First-principles data

DFT (r2SCAN) run on trigonal intermetallic PdAuSn2(10-10) (P-3m1), 3.7 Å film (remark: doubtful: it includes the strain energy of another functional's geometry) finished: surface energy = 0.73 J/m2
SevenNet-l3i5 (machine-learned potential) run on SnHf3O8 (C2/m) finished: formation energy = -3.05 eV/atom
DFT (PBEsol) run on Cu3Ge (P-6m2), Fe substituting for Cu (next to 12 Cu), 16.7% Fe finished: density of states within about 0.4 eV of the Fermi level = 0.472 states/eV per atom, spin polarisation near the Fermi level = -29.70 %, net spin moment of the cell = 2.782 μB, largest spin moment on one atom = 2.664 μB
DFT-LDA run on monoclinic intermetallic PtCu2 (P21/m) finished: density of states within about 0.2 eV of the Fermi level = 0.452 states/eV per atom
LDA (VWN) run on L12 FePd3(111), 11.2 Å film (remark: doubtful) finished: net magnetic moment = 1.03 μB/atom
DFT (PBEsol) run on LiF (lithium fluoride), (110) surface, 21.3 Å film finished: surface energy = 0.83 J/m2; vs observed: LiF (Fm-3m): surface energy 0.34 J/m² (single crystal)
PET-MAD-S 1.6 (machine-learned potential) run on hexagonal Na2CuTiS4 (sodium copper titanium sulfide) (P-6m2), Nb_{Ti}, 1 in 4 finished: substitution energy = 0.62 eV
HSE06+D3(BJ) run on wurtzite CdSe(10-10), 7.6 Å film finished: electron affinity = 4.08 eV; vs observed: CdSe (wurtzite, P63mc): electron affinity 4.95 eV (300 K)
HSE06@PBE run on InCl (Cmcm), (100) surface, 4.3 Å film finished: theoretical band gap = 3.29 eV
DFT (PBE) run on tetragonal AlGaP2 (aluminum gallium phosphide) (P-4m2) finished: lattice constant a = 3.896 Å, lattice constant c = 5.502 Å
rVV10 run on trigonal PtS2 (platinum sulfide) (P-3m1), freestanding sheet, 3 layers finished: theoretical band gap = 0.57 eV; vs observed: PtS2 (1T layered, P-3m1): band gap 1.03 eV (few layers, film, 3.8 nm, 77 K, STS)
PBE+D3(BJ) run on chalcopyrite GeP2Zn(110), 7.8 Å film finished: electron affinity = 4.61 eV; vs observed: GeP2Zn (I-42d): electron affinity 3.5 eV
DFT (PBEsol) run on Sc3In2N5 (R-3m), neutral In vacancy, 30-atom cell, from the pure elements (remark: doubtful: it includes the strain energy of another functional's geometry) finished: formation energy = 5.06 eV
SevenNet-l3i5 (machine-learned potential) run on tetragonal LaNbO8Si2 (I-4m2) finished: volume = 12.1 Å³/atom
DFT (r2SCAN) run on monoclinic ZrTiSi2 (zirconium titanium silicide) (P21/m), (010) surface, 5.5 Å film finished: density of states within about 0.2 eV of the Fermi level = 0.457 states/eV per atom
DFT-LDA run on AlAs (I-4m2), neutral As vacancy, under -1% of biaxial strain in the (001) plane, 32-atom cell (remark: doubtful: the moment doesn't fit the electron count, so bands are partly filled on this k-mesh) finished: net spin moment of the cell = 0.852 μB, largest spin moment on one atom = 0.113 μB
r²SCAN+rVV10 run on marcasite-type CuSe2(010), 12.5 Å film finished: work function = 5.30 eV
DFT (PBEsol) run on cubic LiAlH4 (lithium aluminum hydride) (P-43m), (110) surface, 5.7 Å film finished: distance between the film's outermost nuclei = 5.881 Å, shortest distance between two atoms = 1.588 Å
DFT-LDA run on ScInGa2O6 (R3) (remark: doubtful: it includes the strain energy of another functional's geometry) finished: formation energy = -2.51 eV/atom
DFT (PBE) run on CuAu-ordered GaInP2 finished: lattice constant a = 4.037 Å, lattice constant c = 5.760 Å
vdW-DF2 run on orthorhombic intermetallic Mo2Fe (Fmmm) finished: density of states within about 0.2 eV of the Fermi level = 0.709 states/eV per atom, mean Fermi velocity = 5.334 10⁵ m/s, spin polarisation near the Fermi level = 8.71 %, largest spin moment on one atom = 2.233 μB
DFT (PBEsol) run on monoclinic In2S2Se (Cc) finished: lattice constant a = 11.55 Å, lattice constant b = 6.703 Å, lattice constant c = 7.047 Å, β of the conventional cell = 122.0 °
DFT (PBEsol) run on cubic MgZnAl4Se8 (magnesium zinc aluminum selenide) (F-43m) finished: bulk modulus = 71 GPa
DFT (PBEsol) run on intermetallic La3Mg, film with its surfaces parallel to the (111) planes, about 9 Å thick, with Ti for the outermost La finished: work function = 3.42 eV